Computed values

crystal; symmetry; case; functional; remark; result; lab value
MgYAuGa; F-43m; +2% uniaxial strain along [110]; r2SCAN+SOC; -; atomic volume 20.4 A^3/atom; -
intermetallic VAl; R3̄m, no. 166; -; rSCAN; doubtful: it includes the strain energy of another functional's geometry; ΔE_f -0.09 eV per atom; -
intermetallic TiRhAl₄; Cmmm, no. 65; -; HSE06; -; ΔE_f -0.39 eV per atom; -
Y4AuZn; P4/mmm; -; MACE-MPA-0 (machine-learned potential); -; atomic volume 26.9 A^3/atom; -
FePdCu2; P4mm; -; PBEsol; -; bulk elastic modulus 178 GPa; -
CoMoN2; P63/mmc; on the lattice of CdMoN2; HSE06; -; net magnetic moment μ 0.75 μ_B/atom; -
TiNi6In; P4/mmm; -; PBEsol; -; bulk elastic modulus 196 GPa; -
La₃As₂Sb; P3̄m1, no. 164; -; HSE06; -; ΔE_f -1.70 eV per atom; -
SrRuIrSe6; P312; -; optB88-vdW; -; DOS within ~0.2 eV of E_F 0.589 states/eV per atom; -
PbSn₅Se₆ (lead tin selenide); C2/m, no. 12; +1.2% shear strain between [001] and [010]; r²SCAN; -; "avg. NN distance r_NN 2.987 Å; distance from lead to the closest atom in its first coordination shell 3.057 Å; d_max from Pb to its first coordination shell 3.077 Å"; -
K2Na2OSe; P4mm; +0.8% biaxial strain in the (100) plane; WC; -; calculated band-gap energy 1.69 eV; -
intermetallic TiCuAl; Imma, no. 74; -; HISS; -; calculated band-gap energy 0.00 eV; -
YNi₂Si₂ (yttrium nickel silicide); I4/mmm, no. 139; +1% biaxial strain in the (110) plane; LDA; -; atomic volume 14.2 A^3/atom; unstrained YNi2Si2 (I4/mmm): volume = 14.97 Å³/atom (diffraction)
intermetallic Pt₅Sn; P6̄2m, no. 189; -; r2SCAN+D3(BJ); -; atomic volume 15.8 A^3/atom; -
intermetallic Sr₂Zn₂Al; Immm, no. 71; -; MACE-MPA-0 (machine-learned potential); -; ΔE_f -0.24 eV per atom; -
intermetallic W₂Co₃Al; Cmmm, no. 65; -2.4% biaxial strain in the (001) plane; EAM (force field); doubtful: it relaxed to a cell whose proportions differ from the given one's by over 8%; wavenumber of the lowest-lying optical phonon at the Brillouin zone centre (negative if imaginary) 60.84 cm⁻¹; -